We ran r2SCAN on Tl2PBi (space group I-42d) and found that its density of states N(E) averaged over approximately E$_F$ ± 0.2 eV is 0.093 states/eV per atom.

When 3R-NbS$_2$ (space group R3m) is calculated with rVV10, the atomic volume is 20.0 A^3/atom.

We ran PET-OMAD-S (machine-learned potential) on Al$_2$B$_3$N$_4$P (space group Imm2) and found that its bulk elastic modulus is 229 GPa.

We ran MACE-MPA-0 (machine-learned potential) on In$_2$NbO$_8$Ta (space group P2) and found that its elastic Debye temperature θ$_D$ is 432.4 K.

When CdSe$_4$TeZn$_4$ (space group R3m) (pressurized to 2 GPa) is calculated with HSE06, the atomic volume is 24.5 A^3/atom.

When Ba$_2$I$_2$Te (space group R$\bar{3}$m) is calculated with r2SCAN+rVV10, the orientationally averaged effective hole mass (harmonic average) is 0.822 m0.

We ran r2SCAN+D3(BJ) on HgLiRbTe (space group F$\bar{4}$3m) and found that its atomic volume is 31.4 A^3/atom.

Experiment gives ZrPdSn (F-43m) a volume of 21.05 Å³/atom (diffraction). We ran r2SCAN+rVV10 on ZrPdSn (space group F-43m) and found that its atomic volume is 21.3 A^3/atom.

We ran r2SCANh+SOC on HgMg$_3$S$_4$ (space group Cmmm) and found that its atomic volume is 18.5 A^3/atom.

We ran PBEsol on KMg2BO3Br2 (space group R32) and found that its orientationally averaged effective hole mass (harmonic average) is 2.170 m0, its polycrystalline shear modulus in the Voigt-Reuss-Hill approximation is 12.43 GPa, its Young's modulus E in the Hill approximation is 32.81 GPa, its c$_{11}$ is 81.21 GPa, its c$_{12}$ is 29.87 GPa and its c$_{13}$ is 16.96 GPa.

We ran PBEsol on B$_2$NP (space group Pmn2$_1$) and found that its aggregate shear-wave velocity V$_S$ is 7.957 km s⁻¹ and its elastic Debye temperature θ$_D$ is 1273 K.

When Cd$_3$FeIr$_2$ (space group P4/mmm) is calculated with PBEsol (remark: not the ground state), the density of states N(E) averaged over approximately E$_F$ ± 0.2 eV is 0.676 states/eV per atom, the spin polarization around the Fermi energy is -55.48 %, the polycrystalline shear modulus in the Voigt-Reuss-Hill approximation is 41.89 GPa, the Young's modulus E in the Hill approximation is 115.5 GPa, the c$_{11}$ is 161.0 GPa and the c$_{12}$ is 151.4 GPa.

We ran r2SCAN on AsNa$_2$PRb$_4$ (space group P$\bar{6}$m2) and found that its atomic volume is 34.9 A^3/atom.

We ran r2SCAN on SrZrP2O8 (space group C2/m) (on the lattice of SrZrAs2O8) and found that its mean nearest-neighbour distance is 1.672 Å and its average distance from the P site to its 4 nearest neighbors is 1.548 Å.

When Zn5Hg3S8 (space group P3m1) is calculated with WC, the calculated lowest direct bandgap is 0.409 eV.

We ran PBEsol on BaC$_2$Fe$_2$ (space group I4/mmm) (ε$_{biax}$ = -3% in the (001) plane) and found that its density of states N(E) averaged over approximately E$_F$ ± 0.2 eV is 0.875 states/eV per atom, its strain-induced change in total energy is 26.45 meV/atom and its avg. in-plane stress (+ = tension) is -9.986 GPa.